Calculated properties

| Compound | Space group | Case | experiment | Method | Cell volume per atom [Å3/atom] |
|---|---|---|---|---|---|
| AlZr2 | I4/mcm, #140 | uniaxial strain ε = +3% along [100] | - | PBEsol | 20.5 |
| SnNiPdZr | F-43m, #216 | - | - | HSE06 | 16.6 |
| SnAlZn2Ba | Fmm2, #42 | - | - | r²SCAN | 24.1 |
| ordered NbW0.5Mo0.5 | P4/mmm, #123 | - | - | mBEEF | 16.3 |
| HCdOF | Pnma | - | - | HSE06 | 12.3 |
| AgKCsSb | P2_1/m, #11 | -1.2% isotropic strain within the (001) plane | - | r2SCAN+D3(BJ)+SOC | 36.5 |
| ordered BeZn2STe1.5Se0.5 | C2, #5 | - | - | PBEsol | 21.9 |
| GaAgSiSe4 | I-4, #82 | - | - | MS1 | 25.1 |
| SnCdK2S4 | I-4, #82 | - | - | LDA | 26.7 |
| In3Hf | Fmmm, #69 | - | - | SG4 | 21.6 |
| CuYBaSe3 | Cmcm, #63 | -1% isotropic strain within the (001) plane | - | PBEsol | 24.4 |
| transjordanite (Ni2P) | - | - | volume 11.17 Å³/atom (diffraction) | revTPSS | 10.7 |